Simulation summary

Formula, Symmetry, Case, Theory, Remark, Result, measured
tetragonal barium titanate, -, +0.75% biaxial strain parallel to (001), PBE, -, calculated minimum direct band gap 2.271 eV, "unstrained BaTiO3 (tetragonal, P4mm): smallest direct gap = 3.13 eV (single crystal, 298 K, from k^2 extrapolation, optical absorption edge)"
lead fluorosilicate, No. 148, -0.5% biaxial strain parallel to (10-10), LDA, doubtful, mh* (harmonic average over directions) 4.775 m₀, -
GaInB2N4, No. 156, -, BLYP, -, density of states N(E) averaged over approximately EF ± 0.2 eV 0.572 states/eV per atom, -
BST50, No. 225, -, revPBE, -, calculated minimum direct band gap 1.830 eV, "BaSrTi2O6 (alloy, Pm-3m): smallest direct gap = 3.96 eV (film, optical transmittance)"
Mg2Zn5O7, No. 8, +1.2% biaxial strain parallel to (001), PBEsol, -, conduction-band effective mass 0.20 m₀, -
MnRhNiPb, No. 216, -, PET-OMat-S (machine-learned potential), -, volume per atom 16 Å³ per atom, -
Pb5Sn5S6Te4, No. 8, -, PET-OMAD-S (machine-learned potential), -, lowest q = 0 optical phonon frequency ν_opt (minus sign if imaginary) 18.75 cm^-1, -
δ-AuSn, No. 194, -, CHGNet 0.3.0 (machine-learned potential), -, volume per atom 24 Å³ per atom, volume = 22.35 Å³/atom (diffraction)